{"formula": "ML MoTe2/RuAl(110) interface", "xc": "r2SCAN+rVV10", "unrelaxed work of separation [J/m²]": 1.65, "spacing [Å]": 2.58, "work function of the contact [eV]": 4.85, "change of vacuum level on adding the sheet [eV]": -0.563}
{"formula": "cubic Pt(110) on a hexagonal CaP(10-10) substrate", "xc": "r2SCAN+rVV10", "shortest distance across [Å]": 2.29, "interface dipole [eV]": 2.50}
{"formula": "NiAl3", "sg": "Pnma", "case": "partner: Mg(0001)", "xc": "a learned potential, on a structure that it relaxed and DFT didn't", "work of adhesion to Mg(0001) by a learned potential, on a structure that it relaxed and DFT didn't [J/m²]": 1.53, "wetting ratio with Mg(0001) by a learned potential, on a structure that it relaxed and DFT didn't": 1.19, "energy of the interface with Mg(0001) by a learned potential, on a structure that it relaxed and DFT didn't [J/m²]": 0.68}
{"formula": "Fd-3m Si(110) on P2/c Lu2WO6(001)", "xc": "r2SCAN+rVV10 with HSE06 band edges", "valence offset (film less substrate) [eV]": 3.77, "conduction offset (film less substrate) [eV]": 0.144}
{"formula": "C15 HfV2", "sg": "Fd-3m", "xc": "DFT (PBEsol)", "bulk modulus [GPa]": 156, "observed": "bulk modulus = 117 GPa (sound velocity)"}
{"formula": "hexagonal ZnO(11-20) on cubic AlP(110)", "xc": "r2SCAN+rVV10 with HSE06 band edges", "valence offset (film less substrate) [eV]": -1.44, "conduction offset (film less substrate) [eV]": -1.19}
{"formula": "tetragonal V3B2(100) deposited on tetragonal MgSb2O6(001)", "xc": "r2SCAN+rVV10 with HSE06 band edges", "remark": "this method failed a lab check: a barrier's change between two metals on one substrate", "electron barrier [eV]": 0.273, "hole barrier [eV]": 3.00}
{"formula": "junction between CaZr0.5Sn0.5O3 and CaZrO3, (001) orientation, at the in-plane lattice constant of SrTiO3", "xc": "a dielectric-dependent hybrid+SOC", "hole barrier from the first layer into the second [eV]": -0.263, "calculated first layer's gap [eV]": 6.87, "calculated second layer's gap [eV]": 6.23}